wurtzite gallium phosphide (space group P6<sub>3</sub>mc); GW (G0W0 from PBE); calculated smallest direct gap: 2.047 eV; vs observed: GaP (P63mc): band gap = 2.19 eV (nanostructure, film, 10 K, photoluminescence excitation)
orthorhombic TaMo<sub>2</sub>CN<sub>2</sub> (space group Amm2); MACE-MPA-0 (machine-learned potential); formation energy: -0.5 eV per atom
α-NaH<sub>2</sub>N, +4.5% uniaxial strain along [001], other dimensions held; PBEsol; calculated band gap: 1.8 eV
trigonal InGaAsBi (space group P3m1); SevenNet-l3i5 (machine-learned potential) (remark: without LO-TO splitting); highest zone-center phonon: 189 cm⁻¹
rhombohedral ZrRuN<sub>2</sub> (space group R-3m), +2.4% shear strain between [0001] and [1-100]; PET-OMat-S (machine-learned potential) (remark: without LO-TO splitting); highest zone-center phonon: 607 cm⁻¹
NiFe (space group P-6m2); rev-vdW-DF2; density of states within about 0.2 eV of the Fermi level: 0.962 states/eV per atom; mean Fermi velocity: 3.105 10⁵ m/s; spin polarisation near the Fermi level: -46.10 %; largest spin moment on one atom: 2.368 μB; vs observed: NiFe (alloy, Fm-3m): ordered moment = 2.6 μB (for Fe, neutron diffuse scattering)
purple plague (AuAl<sub>2</sub>) (space group Fm-3m); PBEsol; density of states within about 0.2 eV of the Fermi level: 0.304 states/eV per atom; mean Fermi velocity: 10.93 10⁵ m/s; shear modulus (Hill average): 41.87 GPa; Young's modulus (Hill average): 112.1 GPa; elastic constant C11: 154.9 GPa; elastic constant C12: 96.10 GPa
kawazulite (Bi<sub>2</sub>SeTe<sub>2</sub>); rev-vdW-DF2; volume: 33 Å³ per atom
RbLiTe2 (space group P63/mmc), at 1.5 GPa; HSE06; calculated smallest direct gap: 0.447 eV
tetragonal Ga<sub>3</sub>Al (space group I4/mmm), at 16 GPa; PBEsol (remark: doubtful); mean Fermi velocity: 14.99 10⁵ m/s
hexagonal Fe<sub>2</sub>Mo (space group P6<sub>3</sub>/mmc); PBE (remark: doubtful); density of states within about 0.4 eV of the Fermi level: 1.158 states/eV per atom; spin polarisation near the Fermi level: 11.39 %; largest spin moment on one atom: 1.340 μB
InGa3TeSe3 (space group P3m1), at 3 GPa; MACE-MPA-0+D3(BJ) (machine-learned potential) (remark: without LO-TO splitting); highest zone-center phonon: 297 cm⁻¹
rock-salt tantalum carbide; PBEsol; volume: 11 Å³ per atom; vs observed: volume = 11.04 Å³/atom (diffraction)
orthorhombic GaAlPSb (space group Pmm2); HSE06@PBE; calculated band gap: 0.9 eV
monoclinic TaSbSe<sub>5</sub> (space group Pm); PBE; density: 4.150 g/cm³; mean distance to the nearest neighbour: 2.512 Å; lattice constant a: 7.060 Å; lattice constant b: 3.923 Å; lattice constant c: 10.08 Å; β of the conventional cell: 90.53 °
monoclinic La<sub>2</sub>NiSnO<sub>6</sub> (space group P2<sub>1</sub>/c), +0.5% biaxial strain in the (001) plane; PBE; lattice constant a: 5.683 Å; lattice constant b: 5.850 Å; lattice constant c: 9.790 Å; density: 6.862 g/cm³; mean distance to the nearest neighbour: 2.158 Å; shortest distance from O to its first shell of neighbours: 2.089 Å
ZrFe6Si6 (space group P6/mmm); PBE (remark: doubtful); density of states within about 0.4 eV of the Fermi level: 0.801 states/eV per atom; largest spin moment on one atom: 1.393 μB
willemite-II silicon nitride, +3% uniaxial strain along [001]; PBEsol; calculated band gap: 3.8 eV; vs observed: unstrained Si3N4 (amorphous): band gap = 5.0 eV (approximate value)
NiHfO3 (space group R-3), no spin; PBE+U (remark: doubtful: it includes the strain energy of another functional's geometry); energy relative to the ferromagnetic start: 3374 meV per Ni atom
orthorhombic MgCd<sub>2</sub>ZnSe<sub>4</sub> (space group Amm2); PET-OMAD-S+D3(BJ) (machine-learned potential); volume: 25 Å³ per atom
monoclinic BeZn<sub>3</sub>Te<sub>4</sub> (space group Cm), +3% uniaxial strain along [001], other dimensions held; PBE; calculated band gap: 1.4 eV
tetragonal Ca<sub>3</sub>MnO<sub>4</sub> (space group P4/mmm); LDA (remark: not the ground state); largest spin moment on one atom: 4.767 μB
monoclinic WMoN<sub>2</sub> (space group Cc); PBE; density of states within about 0.4 eV of the Fermi level: 0.351 states/eV per atom
trigonal Sc<sub>3</sub>C<sub>2</sub>F (space group P-3m1); HSE06; calculated smallest direct gap: 1.254 eV